First-principles data

compound	symmetry	case	functional	remark	result	lab value
Bi2Sc3S	Immm	-	DFT-r2SCAN	-	ΔEf -1.2 eV/atom	-
Pt2LuSi(301) surface	Pnma	-	DFT-r2SCAN	-	specific surface energy 1.6 J/m2	-
ordered Hf1.5Ti0.5N	C2/m	-	DFT-r2SCAN	-	incompressibility 196 GPa	-
Cd4ZnTe5	R3m	Cu on Zn's site	r²SCAN+rVV10, against HSE06's band edges	-	defect acceptor level above the valence band edge 0.48 eV; distance of the deepest charge transition level from the closer band edge 0.48 eV	-
NaBi5Nb4O18	Cm	-	r²SCAN+rVV10	-	volume per atom 13 Å³/atom	-
Ga5Ir2(20-1) surface	C2/c	-	DFT-r2SCAN	-	WF 4.5 eV	-
Ba2HfTiO6	P4mm	(100) surface	r²SCAN+rVV10	-	specific surface energy 1.6 J/m2	-
Zn5Fe2	C2/m	-	DFT-r2SCAN	-	calculated density 7.86 g/cm³; decomposition energy ΔEd (compound minus competing phases) 55 meV atom⁻¹; atomization energy per atom 2.36 eV/atom; D(EF) 0.37 per eV per atom	-
BiIn2Te	I41/amd	-	r²SCAN+rVV10	-	shear modulus G 26 GPa; Young's modulus (Y) 67 GPa	-
InCu4P10(10-11) surface	R3m	-	DFT-r2SCAN	on the CuP3 side of (10−11), nearest to P	Ea(H2* dissociation, r2SCAN) 0.59 eV; r2SCAN H2(g) dissociative chemisorption barrier 0.414 eV; r2SCAN TS energy for H2 dissociation relative to the gas-phase molecule and clean surface 0.41 eV	-
Hf8Zn7AgF48	P-1	-	DFT-r2SCAN	the magnetic order is undecided	maximum atomic magnetic moment μ_max 0.64 Bohr magnetons; magnetisation μ0M 0.01 T; energy gain of the FM state over the most stable alternative spin configuration 0.0 meV per magnetic atom	-
PdLa4O8(021) surface	Cmmm	-	r²SCAN+U+rVV10	perhaps lowered by a distortion	specific surface energy 1.0 J/m2	-
wurtz-stannite GaCd2AgS4	-	neutral Ag monovacancy	r²SCAN+rVV10	-	total magnetic moment difference (cell with one vacancy minus perfect cell) 0.00 Bohr magnetons	-
L12 InLa3	-	-	DFT-r2SCAN	-	volume per atom 33 Å³/atom	volume 32.88 Å³/atom (diffraction)
AlTe (aluminum monotelluride)	P63/mmc	-	r²SCAN+rVV10	-	magnetic moment 0.0 μB/atom	-
Ni2RhB	Pnma	-	DFT-r2SCAN	-	shear modulus G 79 GPa; Young's modulus (Y) 215 GPa	-
In3BiTe2	I4/mmm	-	r²SCAN+rVV10	-	volume per atom 30 Å³/atom	-
MgCd4Te5	I-4m2	-	DFT-HSE06	-	calculated band gap Eg 1.9 eV	-
Fe3Mn2Ge(20-21) surface	P63/mmc	-	DFT-r2SCAN	-	specific surface energy 1.8 J/m2	-
Ca3Tl2Br8	C2/m	-	r²SCAN+rVV10	-	calculated density 4.13 g/cm³; decomposition energy ΔEd (compound minus competing phases) 39 meV atom⁻¹; atomization energy per atom 3.64 eV/atom	-
TaSbO5	C2/c	-	DFT-HSE06	-	calculated Eg^dir 4.77 eV	-
CaTi2O4-type magnesium aluminate	-	-	DFT-HSE06	-	calculated Eg^dir 7.13 eV	-
NiPr2BaO5	Immm	-	DFT-r2SCAN	-	volume per atom 15 Å³/atom	volume 14.85 Å³/atom (diffraction)
MnCs4F6	R-3c	-	r²SCAN+U	the magnetic order is undecided	maximum atomic magnetic moment μ_max 4.29 Bohr magnetons; magnetisation μ0M 0.23 T; energy gain of the FM state over the most stable alternative spin configuration 0.0 meV per magnetic atom	-
HgAg2SiSeS3	Cm	-	DFT-HSE06	-	calculated Eg^dir 1.52 eV; calculated band gap with SOC 1.33 eV	-
Er2MgSe4	Fd-3m	-	DFT-HSE06	4f levels left out	calculated band gap Eg 2.2 eV	-
Sc4Se2S3	C2/m	(31-2) surface	DFT-r2SCAN	-	specific surface energy 0.5 J/m2	-
L21 GaTiNi2	-	-	DFT-PBEsol	-	magnetic moment 0.0 μB/atom	-
CaIrAl4Si2	P4/mmm	(001) surface	RPBE	-	adsorption energy of intact N2 (RPBE) -0.16 eV	-
SrTaO2N	P4/mmm	(110) surface	r²SCAN+rVV10	-	specific surface energy 1.5 J/m2	-
keutschite (Cu2AgAsS4)	-	-	DFT-r2SCAN	-	electron effective mass for density of states calculations 0.15 mₑ; valence-band DOS effective mass 0.71 mₑ; minimum CB to CB+1 separation ΔE_min around the CBM 1.46 eV; effective electron mass mn* in the direction of lowest mass 0.14 mₑ; heaviest principal electron mass 0.20 mₑ; splitting between the spin-up and spin-down conduction band minima 0.00 eV	-
Tc5Si3(001) surface	I4/mcm	-	DFT-PBEsol	-	specific surface energy 2.4 J/m2	-